| Crystal | Symmetry | Method | Result | expt. |
|---|---|---|---|---|
| MgGeN2 | I-42d, No. 122 | evGW0 from r²SCAN | E_g^dir (evGW₀) 4.66 eV | MgGeN2 (Pna21): band gap 4.28 eV (film, optical transmittance) |
| MgIrH3 | Cmcm | PBEsol | density ρ 8.53 g/cm³; electronic DOS g(E_F) 0.17 per eV per atom | - |